## ordered Mg0.25Cd0.5Hg0.25S in I-42m
HSE06 results
calculated minimum direct energy gap: 2.201 eV

## B2 ScIr in Pm-3m
r²SCAN results
lattice constant a: 3.218 Å
ρ: 11.82 g cm⁻³
mean NN distance: 2.787 Å
avg. distance from Ir to its 8 NNs: 2.787 Å
measured: a = 3.206 Å